Simulation summary

formula & symmetry & system & observed & theory & remark & result \\
\hline
PbZnSSe & P3m1 & - & - & r2SCAN+rVV10 & doubtful: it includes the strain energy of another functional's geometry & enthalpy of formation -0.60 eV atom⁻¹ \\
W$_4$S$_3$Se$_4$Te & Cm & +1.6% uniaxial strain parallel to [010] & - & r2SCAN+D3(BJ) & - & mean atomic volume 20.5 A^3/atom \\
Sb$_2$GaP$_2$As & Imm2 & - & - & PBEsol & - & calculated density 5.971 g cm⁻³; mean NN distance 2.634 angstrom; unit-cell parameter a 3.877 angstrom; length of lattice vector b 16.41 angstrom; c 3.934 angstrom; average Sb-site bond length (4 nearest neighbors) 2.710 angstrom \\
ZrAlC2 & P4/mmm & - & - & r²SCAN & - & electronic DOS in a window of about ±0.2 eV centered on the Fermi energy 0.589 states/eV per atom; mean Fermi speed 4.675 10⁵ m/s; G$_{Hill}$ 108.1 GPa; VRH-averaged elastic modulus E 274.3 GPa; elastic modulus C$_{11}$ 358.9 GPa; elastic modulus C$_{12}$ 130.1 GPa \\
InAlP2 & P-4m2 & - & - & MS2 & - & harmonic mean of the directional hole effective masses 0.290 mₑ \\
NaBa$_2$Mn$_3$O$_6$ & Fmmm & - & - & r²SCAN & - & net spin moment 0.83 μB/atom \\
2H-SiC & P6$_3$mc & -0.75% isotropic strain within the (0001) plane & unstrained SiC (3C (zinc blende), F-43m): highest zone-centre phonon 797.5 cm⁻¹ (292 K, FTIR reflectance) & r²SCAN & without LO-TO splitting & highest optical phonon frequency at Γ 854 1/cm \\
CoGe$_2$ & Cmce & 8 GPa & - & PET-OMAD-S (machine-learned potential) & - & mean atomic volume 13.3 A^3/atom \\
spinel Co$_3$O$_4$ & - & -4.5% isotropic strain within the (001) plane & unstrained Co3O4 (normal spinel, Fd-3m): ordered moment 3.02 μB (for Co) & PBE & - & largest on-site spin moment 2.249 μ_B; avg. in-plane stress (+ = tension) -14.21 GPa \\
AlPS4 & P-42c & +1% biaxial strain in the (001) plane & - & PBE+D3(BJ) & - & computed direct gap E$_g$,dir 2.752 eV \\
TiSn$_2$S$_3$Se$_3$ & P3m1 & (0001) in-plane biaxial strain of -2.25%, no out-of-plane cell relaxation & - & PBE+D3(BJ) & - & mean NN distance 2.556 angstrom; minimum first-shell distance around Sn 2.560 angstrom; longest Sn bond length in the first coordination shell 2.658 angstrom \\
ScAlN$_2$ & R$\bar{3}$m & +1% isotropic strain within the (0001) plane & - & LAK & - & computed direct gap E$_g$,dir 2.267 eV \\
SrPbTiSnO$_6$ & R3m & -1.5% uniaxial strain parallel to [0001] & - & PBE & - & mean atomic volume 13.1 A^3/atom \\
HgZn$_3$S$_4$ & P3m1 & -1.5% isotropic strain within the (0001) plane & - & PBE & - & unit-cell parameter a 3.870 angstrom; c 13.14 angstrom; calculated density 5.115 g cm⁻³; mean NN distance 2.373 angstrom; minimum first-shell distance around S 2.341 angstrom; longest S bond length in the first coordination shell 2.538 angstrom \\
MgZn$_3$O$_4$ & Cm & -1.2% isotropic strain within the (100) plane & - & rigid-ion Morse (force field) & - & lowest q = 0 optical phonon frequency ν$_{opt}$ (minus sign if imaginary) 109.3 1/cm \\
Y$_2$ScInN$_4$ & P2/m & - & - & PBE & - & effective mass of electrons 0.28 mₑ \\